crystal, space group, system, theory, remark, result, experiment
Al₃BP₄, No. 8, "neutral boron-site vacancy, 32-atom supercell, referenced to the pure elements", DFT (PBE), "doubtful: the cell, or its vacuum, may be too small for this result", formation energy 1.5 eV, -
zirconium disulfide, No. 186, "ultrathin sheet, 3 monolayers", PBE+D3(BJ), doubtful, ionization energy 6.3 eV, "ZrS2 (P-3m1): ionisation energy 6.9 eV (single crystal, (001) face, photoemission threshold)"
gamma-CsPbI3, Pnma, "(010) surface, 7.3 Å film", DFT (PBE), -, ionization energy 6.2 eV, "CsPbI3 (orthorhombic perovskite, Pnma): ionisation energy 6.25 eV (film, UPS with fitted band onset)"
orthorhombic barium fluoride, No. 62, "(001) face, 4.0-Å-thick slab", HSE03, -, calculated band gap 7.8 eV, bulk BaF2 (Fm-3m): band gap 10.6 eV
MnZnSe₂, No. 156, -, PET-OMat-S (machine-learned potential), -, formation energy -0.5 eV per atom, -
ordered Al₀.₅Ga₀.₅N, -, ultrathin sheet, HSE06 hybrid DFT, -, calculated band gap 3.8 eV, -
cesium hexafluoroarsenate, No. 148, "(112̄0) face, 3.7-Å-thick slab", PET-OMAD-S (machine-learned potential), -, surface energy 0.1 J/m², -
RhPt, No. 123, "(101) face, 11.3-Å-thick slab", MACE-MPA-0 (machine-learned potential), -, surface energy 1.8 J/m², -
Sn₃SiGe₂O₁₂, No. 3, -, DFT (PBEsol), doubtful: it includes the strain energy of another functional's geometry, formation energy -1.6 eV per atom, -
ordered Mg₀.₇₅Zn₀.₂₅O, No. 65, "neutral zinc-on-magnesium antisite defect (site 2 of 2), 32-atom supercell, referenced to the pure elements", DFT-LDA, doubtful: it includes the strain energy of another functional's geometry, formation energy 3.0 eV, -
SnPb₄S₃Te₂, No. 8, "neutral lead-site vacancy (site 2 of 4), supercell size: 30 atoms", rev-vdW-DF2, -, net spin moment of the cell 0.003 μB; largest spin moment on one atom 0.000 μB, -
Hf₅VC₂N₄, No. 8, "tantalum dopant on a hafnium site (site 3 of 5), site fraction 1/15", DFT (PBEsol), -, density of states within about 0.4 eV of the Fermi level 0.309 states/eV per atom; spin polarisation near the Fermi level 1.30 %; net spin moment of the cell 1.386 μB; largest spin moment on one atom 1.030 μB, -
HfSiZrTiO₈, No. 25, -, MACE-MPA-0 (machine-learned potential), -, volume 18 Å³ per atom, -
BaPtP, No. 198, "selenium dopant on a phosphorus site, site fraction 1/16", r2SCAN meta-GGA, -, density of states within about 0.4 eV of the Fermi level 0.382 states/eV per atom, -
WIr₃O₈, No. 10, -, rSCAN, doubtful: it includes the strain energy of another functional's geometry, formation energy -1.2 eV per atom, -
α-germanium selenide, No. 62, -, rev-vdW-DF2, -, volume 24 Å³ per atom, volume 22.57 Å³/atom (diffraction)
ordered TaAs₀.₅P₀.₅, No. 44, "(010) face, 10.2-Å-thick slab", DFT (PBEsol), -, surface energy 2.8 J/m², -
RhCu2Al2, R3m, -, r2SCAN meta-GGA, -, density of states within about 0.4 eV of the Fermi level 0.443 states/eV per atom, -
SnGeSi₄, No. 44, "(010) face, slab thickness 4.0 Å, H-passivated", PW91, -, ionization energy 4.8 eV, -
Mo2SSeTe2, P3m1, "neutral Te vacancy (site 4 of 4), 36-atom cell", HSE06 hybrid DFT, -, calculated widest gap near the Fermi level 0.346 eV; calculated gap between filled and empty levels 0.346 eV, -
GaAlNP, R3m, "(11-20) surface, 3.5 Å film", r2SCAN meta-GGA, -, ionization energy 5.0 eV, -
ZrTiN2, Pmmn, -, PET-OMAD-S (machine-learned potential), -, formation energy -1.9 eV per atom, -
cubic boron nitride, -, "(110) face, 3.8-Å-thick slab", r²SCAN+rVV10, -, electron affinity 5.4 eV, "BN (cubic, F-43m): electron affinity -0.3 eV"
Ga₃AsSb₂, No. 156, "(112̄0) face, 4.2-Å-thick slab", DFT (PBE), -, electron affinity 3.6 eV, -